Calculated properties

At the r²SCAN level, GaAl2As3 (space group P3m1) shows an elastic constant C33 of 163.2 GPa, an elastic constant C44 of 36.55 GPa, a Poisson's ratio (Hill average) of 0.251, a Vickers hardness (empirical estimate) of 6.758 GPa, a longitudinal speed of sound in a polycrystal of 5.647 km/s and a transverse speed of sound in a polycrystal of 3.255 km/s.
According to rVV10, PoSe₂ (space group C2/m) has a lowest optical phonon at the zone centre (negative if imaginary) of 25.24 cm⁻¹.
According to PET-OMat-S (machine-learned potential), AuSi (space group P63/mmc) has a shear modulus (Hill average) of 8.64 GPa, a Young's modulus (Hill average) of 25.21 GPa, an elastic constant C11 of 115.5 GPa, an elastic constant C12 of 92.49 GPa, an elastic constant C13 of 91.23 GPa and an elastic constant C33 of 155.3 GPa.
According to LDA, Fe₂Co₃Ge (space group P-3m1) (remark: doubtful: it includes the strain energy of another functional's geometry) has an energy of formation of -0.10 eV per atom.
At the r²SCAN level, Pt3In2 (space group P63/mmc) (+3.6% shear strain between [0001] and [11-20]) shows a mean distance to the nearest neighbour of 2.732 Å, a shortest distance from Pt to its first shell of neighbours of 2.701 Å and a longest distance from Pt to its first shell of neighbours of 3.028 Å.
At the GGA-PBEsol level, ZrTaW2C4 (space group C2/m) shows a density of states within about 0.2 eV of the Fermi level of 0.243 states/eV per atom.
At the MACE-MPA-0 (machine-learned potential) level, Ti₃VMoN₅ (space group R3m) shows an energy of formation of -1.31 eV per atom.
At the LDA level, LaScAl2O6 (space group P4/mmm) (at 6 GPa) shows a computed smallest direct gap of 2.492 eV.
At the r²SCAN level, alpha-boron (space group R-3m) (-0.8% uniaxial strain along [11-20]) shows a computed band gap of 1.50 eV. When unstrained B (phase not stated) is measured, the band gap is 1.55 eV (298 K).
At the optPBE-vdW level, CaAg₂S₄ (space group I4₁/a) shows a volume of 21.8 Å³ per atom.
According to GGA-PBEsol, ordered Ti₂Te₂.₅S₀.₅ (space group C2/m) (on the lattice of Zr4Te5S) has a density of states within about 0.2 eV of the Fermi level of 0.533 states/eV per atom.
According to r²SCAN, HfZr₂CoNi₂Al₃ (space group Amm2) (-2% biaxial strain in the (001) plane) has a density of states within about 0.2 eV of the Fermi level of 0.590 states/eV per atom, an energy relative to the unstrained cell of 9.074 meV/atom and a mean in-plane stress, positive in tension of -4.797 GPa.
At the PET-OMat-S (machine-learned potential) level, RuN4 (space group P-1) (remark: doubtful: it relaxed to a cell whose proportions differ from the given one's by over 8%) shows a volume of 8.4 Å³ per atom.
At the HSE level, Zn₂GaGe (space group Pmma) shows a computed band gap of 0.00 eV.
At the MACE-MPA-0 (machine-learned potential) level, BAl₃P₃As (space group P3m1) (remark: without LO-TO splitting) shows a top optical phonon of 519 cm⁻¹.
At the PBEsol+DMFT level, CuTi2Sb3 (space group P-4m2) (on the lattice of CuTa2Sb3) shows a largest lasting moment of a d shell in the paramagnet of 0.247 μB, a largest instantaneous moment of a d shell of 1.668 μB and a mass enhancement of the quasiparticles of 1.219.
At the r2SCANh level, P8TeSe11 (space group P1) shows a computed band gap of 2.32 eV.
At the r²SCAN level, ZrAg3 (space group P4/nmm) shows a volume of 18.8 Å³ per atom.
According to GGA-PBEsol, Cu6SnO8 (space group Fm-3m) has a density of states within about 0.4 eV of the Fermi level of 0.438 states/eV per atom.
At the HSE level, V₄Rh₄As₃P (space group Pm) (remark: doubtful) shows a volume of 14.4 Å³ per atom.
According to WC, FeCoAl₂ (space group P4/mmm) (remark: doubtful) has a net moment of 0.13 μB per atom.
According to r²SCAN, HoAs₂O₄Cl (space group P4/mmm) has an energy of formation of -1.93 eV per atom.
At the PET-OMat-S (machine-learned potential) level, Ag₂GeS₃ (space group Cc) shows an energy of formation of -0.23 eV per atom. As measured, Ag2GeS3 (Cmc21) has a formation enthalpy of -198 kJ/mol (298 K, EMF).
At the GGA-PBEsol level, HgTe (space group P42/mnm) shows a volume of 36.6 Å³ per atom. Measurements on HgTe (F-43m) find a volume of 33.50 Å³/atom (diffraction).
At the vdW-DF-cx level, Sc₄Ir₃RhPt₄Zn₄ (space group P-43m) (remark: doubtful: it includes the strain energy of another functional's geometry) shows an energy of formation of -0.85 eV per atom.
According to HSE, HfGeO4 (space group I41/a) (+2.4% biaxial strain in the (110) plane, other dimensions held) has an onset of strong absorption (10 per μm) of 6.211 eV, a reflectance at 589 nm of 11.16 %, a refractive index at 589 nm of 2.004, an extinction coefficient at 589 nm of 0.000, a refractive index at 193 nm of 2.612 and an extinction coefficient at 193 nm of 0.283.
At the r²SCAN level, RbNCO (space group R3m) shows a computed band gap of 4.72 eV.
At the PBEsol+D3(BJ) level, C32H30O8S2 (space group P-1) (at 1.5 GPa) shows a hole mass (harmonic mean over directions) of 5.403 m_e.
According to PET-OMat-S (machine-learned potential), TiFeGa (space group I4mm) has a lowest optical phonon at the zone centre (negative if imaginary) of 169.9 cm⁻¹.
According to PET-OMat-S (machine-learned potential), Mo₂Ir₃Co₃ (space group P-6m2) has a bulk modulus of 272 GPa.
According to PET-MAD-S 1.6 (machine-learned potential), ordered In₀.₅Ga₀.₅Bi (space group C2/m) has an energy of formation of 0.07 eV per atom.
At the optB88-vdW level, CaZn₂O₃ (space group Immm) shows a computed smallest direct gap of 1.895 eV.